First-principles data

Al₂AsSb in P3m1, #156
functional: DFT (PBEsol)
calculated smallest direct gap: 0.215 eV

Ba₂TiSnO₆ in Pmm2, #25, (001) plane strained biaxially by +1.5%, remaining dimensions unchanged
functional: r2SCANh
calculated smallest direct gap: 3.316 eV

LiZnBiS4 in I-4, at 0.5 GPa
functional: DFT (PBE)
calculated smallest direct gap: 0.629 eV

α-Si₃N₄, under uniaxial strain of -1% in the [0001] direction
functional: HSE06@PBE
calculated smallest direct gap: 6.061 eV
experimental value: unstrained Si3N4 (P31c): optical gap 5.6 eV (powder, diffuse reflectance edge)

GeSi₂N₄ in Imma, #74, biaxial ε_∥ = +0.8%, (001) plane
functional: HSE06@PBE
calculated smallest direct gap: 3.130 eV

rock-salt NaCl in Fm-3m, #225
functional: HSE06@PBE
calculated smallest direct gap: 6.297 eV
experimental value: band gap 8.5 eV (rock-salt, approximate)

SiGe in R-3m, #166
functional: HSE06 hybrid DFT
calculated smallest direct gap: 1.218 eV

SbNbO₄ in Pna2₁, #33, biaxial ε_∥ = +0.5%, (001) plane
functional: r2SCAN meta-GGA
calculated smallest direct gap: 3.141 eV
experimental value: unstrained SbNbO4 (Pna21): band gap 3.12 eV (powder)

WO₂, 2D sheet
functional: HSE06 hybrid DFT
calculated smallest direct gap: 2.739 eV

PbTe in Fm-3m, #225
functional: HSE06 hybrid DFT
calculated smallest direct gap: 0.971 eV
experimental value: smallest direct gap 0.32 eV (rocksalt, 300 K)

CuAu-ordered GaAlN₂
functional: GLLB-SC
calculated smallest direct gap: 4.557 eV

PbSb2O6-type CaSb₂O₆ in P-31m, #162, under uniaxial strain of +2.25% in the [1-100] direction, other dimensions fixed
functional: PBEsol+D3(BJ)
calculated smallest direct gap: 2.645 eV

Cu2S in Pn-3m
functional: GLLB-SC
calculated smallest direct gap: 3.882 eV
experimental value: Cu2S (monoclinic low chalcocite, P21/c): smallest direct gap 1.47 eV (nanostructure, film, UV-visible reflectance)

ZrGeSi₂O₈ in C2, #5, biaxial ε_∥ = -3%, (100) plane
functional: HSE06@PBE
calculated smallest direct gap: 6.356 eV

AlNbO4 in Imm2, +3% biaxial strain in the (001) plane, other dimensions held
functional: HSE06@PBE
calculated smallest direct gap: 5.609 eV

LaYN₂ in C2/m, #12
functional: DFT (PBE)
calculated smallest direct gap: 0.215 eV